Task: estimate the r2SCAN result for TlYSe<sub>2</sub> (space group P6<sub>3</sub>/mmc, no. 194) (+2% biaxial strain in the (0001) plane).
Answer: energy relative to the unstrained cell 5.803 meV/atom and mean in-plane stress, positive in tension 1.559 GPa

Task: estimate the WC result for CdMg<sub>2</sub>Se<sub>2</sub>Te (space group Cmc2<sub>1</sub>, no. 36) (-3% uniaxial strain along [100]).
Answer: calculated band gap 1.74 eV

Q: What does HSE06 give for TaCoGe (space group P63mc)?
A: The lowest optical phonon at the zone centre (negative if imaginary) is 115.8 cm⁻¹.

Task: estimate the mBEEF result for Ag<sub>3</sub>Sc<sub>2</sub> (space group I4/mmm, no. 139) (at 2.5 GPa).
Answer: density of states within about 0.2 eV of the Fermi level 0.582 states/eV per atom

Q: What does HISS give for ZrHf<sub>5</sub>O<sub>6</sub> (space group P-6, no. 174) (remark: doubtful)?
A: The calculated band gap is 0.30 eV.

Q: What does PBEsol give for BaMgGa3 (space group I-4m2)?
A: The resistivity times mean free path, ρλ (in the basal plane) is 18.51 10⁻¹⁶ Ω m², the resistivity times mean free path, ρλ (along c) is 24.48 10⁻¹⁶ Ω m², the Poisson's ratio (Hill average) is 0.218, the longitudinal speed of sound in a polycrystal is 4.139 km/s, the transverse speed of sound in a polycrystal is 2.486 km/s and the elastic Debye temperature is 287.8 K.

Q: What does PBEsol give for Nb2W3Mo4 (space group P-3m1) (-1% biaxial strain in the (0001) plane)?
A: The lowest optical phonon at the zone centre (negative if imaginary) is 117.2 cm⁻¹.

Q: What does r2SCAN give for AlNi<sub>5</sub> (space group Cmmm, no. 65) (-4.5% uniaxial strain along [001]) (remark: without LO-TO splitting)?
A: The highest zone-center phonon is 356 cm-1.

Task: estimate the r2SCAN result for LaO<sub>2</sub> (space group P-1, no. 2).
Answer: lattice constant a 3.950 Å, lattice constant b 6.022 Å, lattice constant c 6.982 Å, density 5.827 g/cm³ and mean distance to the nearest neighbour 2.157 Å

Q: What does LDA+SOC give for cubic perovskite strontium ferrate(IV) (space group Pm-3m, no. 221) (+3% biaxial strain in the (110) plane, other dimensions held)?
A: The magnetic moment is 0.69 μB/atom.
In experiments on unstrained SrFeO3 (Pm-3m), the saturation moment per atom is 0.7 μB (in a saturating field, 4 K, pulsed-field magnetization along [111]).

Q: What does LDA give for Ga<sub>2</sub>MgGeN<sub>4</sub> (space group Pmm2, no. 25)?
A: The calculated band gap is 1.13 eV.

Q: What does r2SCAN+D3(BJ) give for C<sub>2</sub>F<sub>6</sub>S (space group P2<sub>1</sub>/m, no. 11) (at 3 GPa) (remark: without LO-TO splitting)?
A: The highest zone-center phonon is 1856 cm-1.

Task: estimate the HSE06 result for Zn<sub>4</sub>Cs<sub>2</sub>Rb<sub>2</sub>As<sub>3</sub>P (space group Cm, no. 8).
Answer: density 4.477 g/cm³, mean distance to the nearest neighbour 2.859 Å, lattice constant a 23.93 Å, lattice constant b 4.235 Å, lattice constant c 7.337 Å and β of the conventional cell 107.9 °

Task: estimate the SG4 result for ZnMg<sub>5</sub>Te<sub>6</sub> (space group P-31m, no. 162) (+1% uniaxial strain along [0001]).
Answer: energy relative to the unstrained cell 0.625 meV/atom and uniaxial stress, positive in tension 0.813 GPa

Task: estimate the optB88-vdW result for InZrMg<sub>2</sub> (space group P4/mmm, no. 123).
Answer: calculated band gap 0.00 eV

Task: estimate the HSE06 result for Y2AgC (space group R-3m).
Answer: formation energy -0.31 eV/atom